Calculated properties

the learned potential PET-OMATPES, at its own relaxed structure and not DFT's run on Li2MoFeAl4 (space group P4/mmm) finished: MLIP-relaxed volume = 13.92 Å3/atom, MLIP formation energy (MLIP-relaxed structures) = -0.143 eV per atom, energy relative to competing phases from a machine-learning potential at its own optimized geometries = 129 meV atom⁻¹
the learned potential PET-MAD, at its own relaxed structure and not DFT's run on Ba2Pd2Ag (space group Immm) finished: MLIP-relaxed volume = 26.31 Å3/atom, MLIP formation energy (MLIP-relaxed structures) = -0.575 eV per atom, energy relative to competing phases from a machine-learning potential at its own optimized geometries = -17 meV atom⁻¹
the learned potential PET-MAD, at its own relaxed structure and not DFT's run on Pd3Bi3I (space group P6_3/m) finished: MLIP-relaxed volume = 27.79 Å3/atom, MLIP formation energy (MLIP-relaxed structures) = -0.259 eV per atom, energy relative to competing phases from a machine-learning potential at its own optimized geometries = 84 meV atom⁻¹
the learned potential PET-MAD, at its own relaxed structure and not DFT's run on CaRhBi (space group F-43m) finished: MLIP-relaxed volume = 24.51 Å3/atom, MLIP formation energy (MLIP-relaxed structures) = -0.484 eV per atom, energy relative to competing phases from a machine-learning potential at its own optimized geometries = 201 meV atom⁻¹
the learned potential PET-MAD, at its own relaxed structure and not DFT's run on NaAcBi2Te (space group P4/nmm) finished: MLIP-relaxed volume = 32.85 Å3/atom, MLIP formation energy (MLIP-relaxed structures) = -0.970 eV per atom, energy relative to competing phases from a machine-learning potential at its own optimized geometries = 30 meV atom⁻¹
the learned potential PET-MAD, at its own relaxed structure and not DFT's run on NaLa2Zn5I2 (space group R-3m) finished: MLIP-relaxed volume = 24.56 Å3/atom, MLIP formation energy (MLIP-relaxed structures) = -0.770 eV per atom, energy relative to competing phases from a machine-learning potential at its own optimized geometries = 46 meV atom⁻¹
the learned potential PET-MAD, at its own relaxed structure and not DFT's run on SrPtPb (space group P213) finished: MLIP-relaxed volume = 30.11 Å3/atom, MLIP formation energy (MLIP-relaxed structures) = -0.720 eV per atom, energy relative to competing phases from a machine-learning potential at its own optimized geometries = 66 meV atom⁻¹
the learned potential PET-MAD, at its own relaxed structure and not DFT's run on LiLaZn2I (space group R-3m) finished: MLIP-relaxed volume = 23.71 Å3/atom, MLIP formation energy (MLIP-relaxed structures) = -0.749 eV per atom, energy relative to competing phases from a machine-learning potential at its own optimized geometries = 60 meV atom⁻¹
the learned potential PET-MAD, at its own relaxed structure and not DFT's run on Rh4Ir3B4 (space group P-6m2) finished: MLIP-relaxed volume = 11.19 Å3/atom, MLIP formation energy (MLIP-relaxed structures) = -0.144 eV per atom, energy relative to competing phases from a machine-learning potential at its own optimized geometries = 192 meV atom⁻¹
the learned potential PET-MAD, at its own relaxed structure and not DFT's run on WOs (space group Pmma) finished: MLIP-relaxed volume = 14.96 Å3/atom, MLIP formation energy (MLIP-relaxed structures) = 0.074 eV per atom, energy relative to competing phases from a machine-learning potential at its own optimized geometries = 91 meV atom⁻¹
the learned potential PET-MAD, at its own relaxed structure and not DFT's run on Li2OsGe (space group F-43m) finished: MLIP-relaxed volume = 12.80 Å3/atom, MLIP formation energy (MLIP-relaxed structures) = -0.062 eV per atom, energy relative to competing phases from a machine-learning potential at its own optimized geometries = 219 meV atom⁻¹
the learned potential PET-MAD, at its own relaxed structure and not DFT's run on Cu3WO6 (space group P1) finished: MLIP-relaxed volume = 10.96 Å3/atom, MLIP formation energy (MLIP-relaxed structures) = -1.240 eV per atom, energy relative to competing phases from a machine-learning potential at its own optimized geometries = 115 meV atom⁻¹ [experimental value: Cu3WO6 (Pa-3): volume = 11.75 Å³/atom (diffraction)]
the learned potential PET-MAD, at its own relaxed structure and not DFT's run on Ti2TaN3 (space group P-3m1) finished: MLIP-relaxed volume = 9.89 Å3/atom, MLIP formation energy (MLIP-relaxed structures) = -1.649 eV per atom, energy relative to competing phases from a machine-learning potential at its own optimized geometries = 97 meV atom⁻¹
the learned potential PET-MAD, at its own relaxed structure and not DFT's run on ScTh2Te4 (space group C2/m) finished: MLIP-relaxed volume = 32.40 Å3/atom, MLIP formation energy (MLIP-relaxed structures) = -1.390 eV per atom, energy relative to competing phases from a machine-learning potential at its own optimized geometries = 32 meV atom⁻¹
the learned potential PET-MAD, at its own relaxed structure and not DFT's run on Y2ZnSi3 (space group P-6m2) finished: MLIP-relaxed volume = 19.21 Å3/atom, MLIP formation energy (MLIP-relaxed structures) = -0.677 eV per atom, energy relative to competing phases from a machine-learning potential at its own optimized geometries = 23 meV atom⁻¹
the learned potential PET-MAD, at its own relaxed structure and not DFT's run on RhSi2 (space group Fm-3m) finished: MLIP-relaxed volume = 15.05 Å3/atom, MLIP formation energy (MLIP-relaxed structures) = -0.494 eV per atom, energy relative to competing phases from a machine-learning potential at its own optimized geometries = 82 meV atom⁻¹
the learned potential PET-MAD, at its own relaxed structure and not DFT's run on Th2AlB2 (space group Immm) finished: MLIP-relaxed volume = 17.47 Å3/atom, MLIP formation energy (MLIP-relaxed structures) = -0.324 eV per atom, energy relative to competing phases from a machine-learning potential at its own optimized geometries = 178 meV atom⁻¹
the learned potential PET-MAD, at its own relaxed structure and not DFT's run on LiThSi (space group P-62m) finished: MLIP-relaxed volume = 21.81 Å3/atom, MLIP formation energy (MLIP-relaxed structures) = -0.514 eV per atom, energy relative to competing phases from a machine-learning potential at its own optimized geometries = 5 meV atom⁻¹
the learned potential PET-MAD, at its own relaxed structure and not DFT's run on Ti2Ir3Cu2Au (space group P4/mmm) finished: MLIP-relaxed volume = 14.45 Å3/atom, MLIP formation energy (MLIP-relaxed structures) = -0.534 eV per atom, energy relative to competing phases from a machine-learning potential at its own optimized geometries = 63 meV atom⁻¹
the learned potential PET-MAD, at its own relaxed structure and not DFT's run on HgCdPI (space group Pna2_1) finished: MLIP-relaxed volume = 33.83 Å3/atom, MLIP formation energy (MLIP-relaxed structures) = -0.365 eV per atom, energy relative to competing phases from a machine-learning potential at its own optimized geometries = -18 meV atom⁻¹
the learned potential PET-MAD, at its own relaxed structure and not DFT's run on Ti2TaIn (space group Fm-3m) finished: MLIP-relaxed volume = 17.74 Å3/atom, MLIP formation energy (MLIP-relaxed structures) = -0.105 eV per atom, energy relative to competing phases from a machine-learning potential at its own optimized geometries = 50 meV atom⁻¹